DFT results

Compound  Space group  Theory  Mean atomic volume [Å3/atom]  experimental value
Lu₃Zr₇Pt₆  #38  r2SCAN meta-GGA  20.4  -
titania(B)  #12  r²SCAN+rVV10  11.8  TiO2 (P42/mnm): volume 10.41 Å³/atom (diffraction)